CsAsF6 (R-3): theory against experiment

Lattice constant c
- calculated, PBE: 8.13 Å
- calculated, LDA: 7.594 Å
- calculated, r²SCAN: 7.877 Å
- calculated, PBEsol: 7.878 Å
- experiment: 8.05 Å (single crystal, single-crystal X-ray diffraction)

Lattice constant a
- calculated, PBE: 8.024 Å
- calculated, LDA: 7.415 Å
- calculated, r²SCAN: 7.708 Å
- experiment: 7.723 Å (single crystal, single-crystal X-ray diffraction)